Compound; Space group; Case; Functional; Remark; Result; experiment
WSSe; P-6m2, hexagonal; -; SevenNet-0+D3(BJ) (machine-learned potential); without LO-TO splitting; maximum zone-center phonon frequency (no LO-TO splitting) 399 cm-1; WSSe (Janus 2H-type monolayer, P3m1): highest zone-centre phonon = 420 cm⁻¹ (monolayer, 298 K, Raman)
TiAg2; P6/mmm, hexagonal; -; LDA; -; "electronic DOS in a window of about ±0.2 eV centered on the Fermi energy 0.785 states/eV per atom; average band velocity magnitude at E_F 4.015 10⁵ m/s; VRH shear modulus G 46.62 GPa; Hill-averaged Young's modulus 126.5 GPa; c11 239.0 GPa; c12 136.0 GPa"; -
Mg2Pb3S3Se2; R-3m, rhombohedral; -2% biaxial strain in the (10-10) plane; LDA; -; "strain energy 6.730 meV atom⁻¹; ⟨σ_∥⟩ (tension positive) -2.387 GPa"; -
Ti3Ag5; Amm2, orthorhombic; -; HSE06; -; calculated E_g 0.00 eV; -